First-principles data

beta-bismuth(I) iodide by vdW-DF-cx => theoretical Eg 0.70 eV; vs measured: band gap 0.12 eV (at 316 K, by angle-resolved photoemission, on a single crystal)
B1 lithium chloride, (110) slab, t_film = 14.3 Å by HSE06@PBE => ionisation energy 7.71 eV
Al1 As1 In1 P1 (P3m1), Sn replacing As (Sn_As), 1 out of 9 by DFT (r2SCAN) (remark: doubtful: the moment doesn't fit the electron count, so bands are partly filled on this k-mesh) => theoretical largest energy gap near the Fermi level 1.195 eV, theoretical E_gap (HOMO-LUMO) 0.000 eV
titanium molybdenum cobalt silicide TiMo₂Co₂Si₃ (Cmcm) by SevenNet-l3i5 (machine-learned potential) (remark: doubtful: the cell and its end members may not have kept one structure) => Ti₃Co₂Si₃–Mo₃Co₂Si₃ mixing energy (Cmcm endmembers as reference) -17.92 meV atom⁻¹
intermetallic TaW (Cmmm), (100) slab, t_film = 6.5 Å by DFT (PBE) => surface energy 3.54 J m⁻²
TaMo4 (I4/m), Ti substituting for Ta, 1 in 5 by DFT (LDA) => DOS within ~0.4 eV of EF 0.524 states/eV per atom
β-cobalt metal by vdW-DF-cx => theoretical Eg 0.00 eV; vs measured: band gap 0 eV (A1, metallic, no gap)
Cu3SbSe4 (I-42m), Br substituting for Se, 1 in 16 by DFT (PBE) => DOS within ~0.4 eV of EF 0.445 states/eV per atom
Ga2In2AsSb3 (Cm) by DFT (PBEsol) => highest zone-center phonon frequency of the computed cell 229.4 1/cm
potassium fluoride, film with its surfaces parallel to the (001) planes, roughly 14 Å in thickness, outermost K sites occupied by Rb by HSE06@PBE => ionisation energy 7.15 eV
orthorhombic GeS (Pnma), sheet, 1 layer by HSE06@PBE => ionisation energy 5.32 eV; vs measured: GeS (orthorhombic (GeS-type, Pnma)): ionisation energy 5.7 eV (photoemission)
cuprite red copper oxide, (111) slab, t_film = 9.8 Å by vdW-DF-C09 (remark: doubtful: it includes the strain energy of another functional's geometry) => surface energy 1.18 J m⁻²
Li2AgGe (R-3m), (10-11) surface, 7.7 Å film by rev-vdW-DF2 => N(EF) 0.261 states/eV per atom
Ge1 Ni1 Pt1 Si1 (Pmc2₁) by DFT (PBE) (remark: doubtful: it includes the strain energy of another functional's geometry) => heat of formation -0.40 eV atom⁻¹
Ag2AlF5 (P4/mmm) by GW (G₀W₀@PBE) => theoretical Eg 4.66 eV
NiAs-type PtSb (P63/mmc), (10-10) surface, 3.7 Å film by DFT (PBE) => E_vac − EF 5.04 eV
Al1 Bi1 In1 Sb1 (R3m), (112̄0) slab, t_film = 6.9 Å by SevenNet-0 (machine-learned potential) => surface energy 0.32 J m⁻²
perovskite sodium metaantimonate (Pnma), (100) slab, t_film = 8.2 Å by DFT (PBEsol) => EA 5.26 eV
indium gallium aluminum antimonide InGa₂Al₂Sb₅ (R3m) by PET-OMat-S (machine-learned potential) => arithmetic mean of the Voigt and Reuss shear moduli 24.89 GPa, E_VRH 62.49 GPa, C11 79.18 GPa, C12 26.11 GPa, C13 20.96 GPa, C33 88.43 GPa
trigermanium tetranitride (P31c), neutral interstitial O (Oᵢ), N-rich environment, 28 atoms per supercell by PBE+D3(BJ) (remark: doubtful: it includes the strain energy of another functional's geometry) => defect formation enthalpy ΔHf 1.20 eV
Al2 As1 Ga1 P2 (Imm2), (010) slab, t_film = 11.8 Å by DFT (PBE) => surface energy 0.92 J m⁻²
hcp elemental ruthenium by EAM (force field) => cell volume per atom 13.6 Å^3/atom; vs measured: volume 13.57 Å³/atom (diffraction)
Ge3 Mo2 Nb2 Si5 (Amm2), neutral Si-site vacancy (V_Si) (next to 1 Ge, 3 Mo, 2 Nb and 4 Si), 36 atoms per supercell, pure elements as reference by DFT (PBEsol) => defect formation enthalpy ΔHf 3.38 eV
zirconium(IV) oxide, film with its surfaces parallel to the (100) planes, film thickness ~9 Å by hybrid DFT (HSE06) => theoretical lowest direct band-gap energy E_dir 4.501 eV